DFT results

rMS-RPBEl gives a neutral Sn vacancy (site 1 of 2) in Pd12AuSn3 in P4/mmm (32-atom cell, from the pure elements) (remark: doubtful: it includes the strain energy of another functional's geometry) a formation energy of 3.7 eV. r2SCAN+D4 gives monoclinic In$_2$Po$_5$ in C2/m a volume of 38 Å³ per atom. r2SCAN meta-GGA gives a cerium atom occupying a barium lattice site in orthorhombic Ba$_2$CuO$_3$ in Immm (1 in 10) a substitution energy of -2.3 eV. rev-vdW-DF2 gives the (110) surface of InAlBi2 in I-42d (7.0 Å film) (remark: doubtful: it includes the strain energy of another functional's geometry) a surface energy of 0.4 J/m². r2SCAN meta-GGA predicts that Sc6Al2CN in Fm-3m has a lattice constant a of 8.903 Å. DFT (PBEsol) predicts that Sb substituting for Ge (4-fold site) in Ba2Au4ZnGe3 in P-4m2 (6.67% Sb) has a density of states within about 0.4 eV of the Fermi level of 0.446 states/eV per atom. AM05 predicts that a two-dimensional structure of NiO$_2$ has an ionization energy of 7.9 eV. vdW-DF2 predicts that monoclinic Co$_6$Pt$_2$Ni in C2/m (remark: doubtful: it includes the strain energy of another functional's geometry) has a formation energy of 0.1 eV per atom. r2SCAN meta-GGA gives the (10-10) surface of KSrBi in P63/mmc (20.4 Å film) a work function of 3.7 eV. Measurements on undoped Zn3WN4 (Pmn21) find a band gap of 4.0 eV (powder, diffuse reflectance). N12-SX gives P substituting for N (site 3 of 3) in Zn3WN4 in Pmn21 (12.5% P) a calculated widest gap near the Fermi level of 2.811 eV and a calculated gap between filled and empty levels of 2.811 eV. r2SCAN meta-GGA gives tetragonal ScTi$_2$Ru$_3$(110) in P4/mmm (8.7 Å film) (remark: doubtful) a density of states within about 0.2 eV of the Fermi level of 0.724 states/eV per atom. HSE06 hybrid DFT predicts that the (100) surface of CdZnSSe in Pmn21 (6.1 Å film) has an ionization energy of 6.5 eV. PET-MAD-S 1.6 (machine-learned potential) predicts that a lithium atom occupying a palladium lattice site in tetragonal FeCoPd$_2$P$_2$ in P$\bar{4}$m2 (1 in 8) has a substitution energy of -0.3 eV. DFT (PBEsol) gives tetragonal Fe$_2$AlSi(110) in P4/mmm (7.9 Å film) a surface energy of 2.5 J/m². PBEsol+D3(BJ) gives orthorhombic TlGaO$_2$ in Ima2 a calculated widest gap near the Fermi level of 2.299 eV and a calculated gap between filled and empty levels of 2.299 eV. MS0 gives orthorhombic Fr$_3$KCl$_4$ in Cmmm a volume of 42 Å³ per atom. BEEF-vdW gives monoclinic BaSrCaLaTe$_4$ in P2/m a formation energy of -1.7 eV per atom. rVV10 gives a chlorine atom occupying a sulfur lattice site (site 1 of 6) in monoclinic TaMoS$_3$Te in Pm (1 in 12) a density of states within about 0.4 eV of the Fermi level of 0.499 states/eV per atom. r2SCAN meta-GGA predicts that hexagonal TaWC$_2$(11$\bar{2}$0) in P$\bar{6}$m2 (4.4 Å film) has a work function of 4.3 eV. HSE06 hybrid DFT predicts that rhombohedral Ti$_4$C$_3$O in R$\bar{3}$m (remark: doubtful: it includes the strain energy of another functional's geometry) has a formation energy of -1.5 eV per atom. HSE06 hybrid DFT gives triclinic Cs$_3$RbSe$_{12}$ in P1 a formation energy of -0.6 eV per atom. r2SCAN meta-GGA predicts that tetragonal YZn$_2$Ga$_2$(100) in I4/mmm (12.1 Å film) has a work function of 4.2 eV. WC gives double perovskite MgLa$_2$ZrO$_6$(010) (5.8 Å film) (remark: doubtful: it includes the strain energy of another functional's geometry) a surface energy of 1.3 J/m². r2SCAN meta-GGA gives NiAs-type NiPo(10$\bar{1}$0) (14.4 Å film) a work function of 4.4 eV.